Computed values

* Hf6CoGa2 (P-62m), under 8 GPa: r²SCAN volume 17.9 Å³/atom
* Zr4C2NO (P-1): SevenNet-l3i5 (machine-learned potential) volume 12.7 Å³/atom
* C7H11NO5 (P-1), uniaxial strain ∥ [010]: -1%: r²SCAN+D3(BJ) volume 8.5 Å³/atom [experiment: unstrained C7H11NO5 (P-1): volume 9.05 Å³/atom (295 K, diffraction)]
* Mn2CoNi4 (Imm2): MACE-MPA-0 (machine-learned potential) volume 11.4 Å³/atom